DFT results

formula & space group & system & functional & remark & result & experiment \\
\hline
K$_{2}$NaFeF$_{6}$ & Fm$\bar{3}$m & - & PBEsol+DMFT & - & largest lasting moment of a d shell in the paramagnet 4.799 μB; largest instantaneous moment of a d shell 4.818 μB & - \\
ZnAl$_{5}$S$_{8}$ & I$\bar{4}$m2 & neutral zinc on the sulfur site (next to 3 Al and 1 Zn), 28 atoms per supercell & GGA-PBEsol & - & density of states within about 0.4 eV of the Fermi level 0.198 states/eV per atom & - \\
FeBiO$_{4}$ & I4$_{1}$md & (110) facet, 4.8 Å thick layer & r²SCAN & - & electron affinity 5.55 eV & - \\
YScTa$_{2}$O$_{8}$ & C2 & sulfur-for-oxygen substitution (site 4 of 4), on 1 of 16 sublattice sites & r²SCAN & - & substitution energy 4.47 eV & - \\
SiGe & P4122 & (001) surface, 6.9 Å film, hydrogen-capped & DFT-LDA & - & electron affinity 3.37 eV & - \\
La6In2Al & P31m & - & r²SCAN & - & density of states within about 0.4 eV of the Fermi level 1.198 states/eV per atom & - \\
PdPtSb2 & P-3m1 & neutral Pd-on-Sb antisite, 36-atom cell & r2SCAN+SOC & - & density of states within about 0.4 eV of the Fermi level 0.476 states/eV per atom & - \\
Zr$_{4}$NbC$_{5}$ & I4/mmm & hafnium-for-niobium substitution, on 1 of 5 sublattice sites & GGA-PBEsol & - & density of states within about 0.4 eV of the Fermi level 0.212 states/eV per atom & - \\
beta-SrCN2 & R-3m & As substituting for N, 1 in 16 & HSE & doubtful: it includes the strain energy of another functional's geometry & substitution energy 2.92 eV & - \\
MgCdZnSe3 & P63mc & - & r²SCAN & - & hole mass (harmonic mean over directions) 0.517 m_e & - \\
BiMgPSr$_{2}$ & Cmc2$_{1}$ & - & GGA-PBEsol & - & volume 30.3 Å³ per atom & - \\
Mg$_{2}$HgS$_{3}$ & Fdd2 & (010) facet, 18.2 Å thick layer & LAK & doubtful: it includes the strain energy of another functional's geometry & surface energy 0.51 J/m² & - \\
RhCo$_{3}$ & Pm$\bar{3}$m & (311) facet, 5.4 Å thick layer & r²SCAN & - & work function 4.49 eV & - \\
Ga$_{3}$N$_{2}$P & R3 & neutral interstitial oxygen, 24 atoms per supercell & B3PW91 & - & calculated widest gap near the Fermi level 1.831 eV; calculated gap between filled and empty levels 1.831 eV & - \\
LiYI$_{4}$ & P2/m & 2D slab, 1L & r2SCAN+D3(BJ) & - & formation energy -1.74 eV per atom & - \\
wurtzite CdTe & P6$_{3}$mc & - & PBE0@PBE & - & calculated band gap 2.09 eV & CdTe (P63mc): band gap = 1.47 eV (film, UV-Vis absorption) \\